Simulation summary

With PET-OMat-S (machine-learned potential), we obtain for Mg5ZnO6 (P-6m2) (at 8 GPa) a directionally averaged lattice thermal conductivity κ$_{L}$ at 300 K of 34.53 W/m-K, a phonon thermal conductivity perpendicular to the c-axis at 300 K of 31.22 W/m-K, a c-axis lattice thermal conductivity at 300 K of 41.15 W/m-K and an orientation-averaged phonon thermal conductivity at 300 K for isotopically pure material of 36.32 W/m-K.
Calculations on BeZn$_{3}$Te$_{4}$ (No. 121) with PET-OMat-S+D3(BJ) (machine-learned potential) yield a directionally averaged lattice thermal conductivity κ$_{L}$ at 300 K of 14.79 W/m-K, a phonon thermal conductivity perpendicular to the c-axis at 300 K of 15.33 W/m-K, a c-axis lattice thermal conductivity at 300 K of 13.71 W/m-K and an orientation-averaged phonon thermal conductivity at 300 K for isotopically pure material of 15.40 W/m-K.
With PBEsol, we obtain for 2H-CuAlO2 (P63/mmc) a directionally averaged lattice thermal conductivity κ$_{L}$ at 300 K of 60.99 W/m-K, a phonon thermal conductivity perpendicular to the c-axis at 300 K of 54.20 W/m-K, a c-axis lattice thermal conductivity at 300 K of 74.56 W/m-K and an orientation-averaged phonon thermal conductivity at 300 K for isotopically pure material of 61.82 W/m-K. In the lab, CuAlO2 (delafossite, R-3m) shows a thermal conductivity of 3.5 W/(m K) (298 K, bulk material) and a thermal conductivity of 3.5 W/(m K) (298 K).
Calculations on Ga4AlN5 (I-4m2) (at 8 GPa) with PET-OMat-S+D3(BJ) (machine-learned potential) yield a directionally averaged lattice thermal conductivity κ$_{L}$ at 300 K of 139.6 W/m-K, a phonon thermal conductivity perpendicular to the c-axis at 300 K of 159.3 W/m-K and an orientation-averaged phonon thermal conductivity at 300 K for isotopically pure material of 158.3 W/m-K.
Calculations on Ga$_{2}$AlN$_{3}$ (No. 156) with PET-MAD-S 1.6 (machine-learned potential) yield a directionally averaged lattice thermal conductivity κ$_{L}$ at 300 K of 138.3 W/m-K, a phonon thermal conductivity perpendicular to the c-axis at 300 K of 153.8 W/m-K, a c-axis lattice thermal conductivity at 300 K of 107.4 W/m-K and an orientation-averaged phonon thermal conductivity at 300 K for isotopically pure material of 155.1 W/m-K.
With PET-OMat-S+D3(BJ) (machine-learned potential), we obtain for AlSb (F-43m) a directionally averaged lattice thermal conductivity κ$_{L}$ at 300 K of 40.01 W/m-K and an orientation-averaged phonon thermal conductivity at 300 K for isotopically pure material of 40.72 W/m-K. In experiments on it, the thermal conductivity is 60 W/(m K) (sphalerite, 300 K).
With PET-OMat-S+D3(BJ) (machine-learned potential), we obtain for ordered AlP$_{0.5}$Sb$_{0.5}$ (No. 26) (+0.5% biaxial strain in the (001) plane) a directionally averaged lattice thermal conductivity κ$_{L}$ at 300 K of 24.68 W/m-K and an orientation-averaged phonon thermal conductivity at 300 K for isotopically pure material of 25.00 W/m-K.
Calculations on Sr4Br7Cl (P-43m) with PBEsol yield a directionally averaged lattice thermal conductivity κ$_{L}$ at 300 K of 1.018 W/m-K and an orientation-averaged phonon thermal conductivity at 300 K for isotopically pure material of 1.020 W/m-K.
With PET-OMat-S (machine-learned potential), we obtain for zinc blende CdO (at 6 GPa) a directionally averaged lattice thermal conductivity κ$_{L}$ at 300 K of 11.43 W/m-K and an orientation-averaged phonon thermal conductivity at 300 K for isotopically pure material of 11.82 W/m-K.
With PET-OMAD-S (machine-learned potential), we obtain for MgSiO3 (R32) (at 4 GPa) a directionally averaged lattice thermal conductivity κ$_{L}$ at 300 K of 18.78 W/m-K, a phonon thermal conductivity perpendicular to the c-axis at 300 K of 16.25 W/m-K, a c-axis lattice thermal conductivity at 300 K of 23.85 W/m-K and an orientation-averaged phonon thermal conductivity at 300 K for isotopically pure material of 19.02 W/m-K. As measured, MgSiO3 (enstatite, Pbca) at ambient pressure has a thermal conductivity of 4.34 W/(m K) (293 K).
Calculations on cadmoselite (CdSe) (+1.5% uniaxial strain along [11-20]) with PBEsol (remark: doubtful) yield a directionally averaged lattice thermal conductivity κ$_{L}$ at 300 K of 7.542 W/m-K, a phonon thermal conductivity perpendicular to the c-axis at 300 K of 7.407 W/m-K, a c-axis lattice thermal conductivity at 300 K of 7.810 W/m-K and an orientation-averaged phonon thermal conductivity at 300 K for isotopically pure material of 7.736 W/m-K. In experiments on unstrained CdSe (P63mc), the thermal conductivity is 0.063 W/(cm K) (300 K). In experiments on unstrained CdSe (hexagonal, point group 6mm, P63mc), the thermal conductivity is 6.2 W/(m K) (single crystal, in the basal plane, 293 K) and the thermal conductivity is 6.9 W/(m K) (single crystal, along c, 293 K).
Calculations on ordered Sr$_{0.5}$Ca$_{0.5}$F$_{2}$ (No. 123) with PBEsol yield a directionally averaged lattice thermal conductivity κ$_{L}$ at 300 K of 4.722 W/m-K, a phonon thermal conductivity perpendicular to the c-axis at 300 K of 5.168 W/m-K, a c-axis lattice thermal conductivity at 300 K of 3.829 W/m-K and an orientation-averaged phonon thermal conductivity at 300 K for isotopically pure material of 4.729 W/m-K. Experiment gives Sr0.5Ca0.5F2 (alloy, Fm-3m) a thermal conductivity of 3.38 W/(m K) (295 K).
With r²SCAN, we obtain for ordered Mg$_{0.75}$Zn$_{0.25}$O (No. 166) (-1.6% uniaxial strain along [1-100]) a directionally averaged lattice thermal conductivity κ$_{L}$ at 300 K of 13.58 W/m-K, a phonon thermal conductivity perpendicular to the c-axis at 300 K of 16.99 W/m-K, a c-axis lattice thermal conductivity at 300 K of 6.770 W/m-K and an orientation-averaged phonon thermal conductivity at 300 K for isotopically pure material of 14.29 W/m-K.
Calculations on Mg$_{4}$CdZnO$_{6}$ (No. 164) (-2.4% uniaxial strain along [0001]) with r²SCAN yield a directionally averaged lattice thermal conductivity κ$_{L}$ at 300 K of 10.79 W/m-K, a phonon thermal conductivity perpendicular to the c-axis at 300 K of 12.36 W/m-K and an orientation-averaged phonon thermal conductivity at 300 K for isotopically pure material of 11.15 W/m-K.
With PET-MAD-S 1.6+D3(BJ) (machine-learned potential), we obtain for MgS (No. 136) a directionally averaged lattice thermal conductivity κ$_{L}$ at 300 K of 18.94 W/m-K, a phonon thermal conductivity perpendicular to the c-axis at 300 K of 16.80 W/m-K, a c-axis lattice thermal conductivity at 300 K of 23.21 W/m-K and an orientation-averaged phonon thermal conductivity at 300 K for isotopically pure material of 19.53 W/m-K.
Calculations on ordered Mg$_{0.5}$Zn$_{0.5}$O (No. 156) (3 + 3 superlattice) with PET-MAD-S 1.6 (machine-learned potential) yield a directionally averaged lattice thermal conductivity κ$_{L}$ at 300 K of 30.93 W/m-K, a phonon thermal conductivity perpendicular to the c-axis at 300 K of 38.19 W/m-K, a c-axis lattice thermal conductivity at 300 K of 16.39 W/m-K and an orientation-averaged phonon thermal conductivity at 300 K for isotopically pure material of 33.65 W/m-K.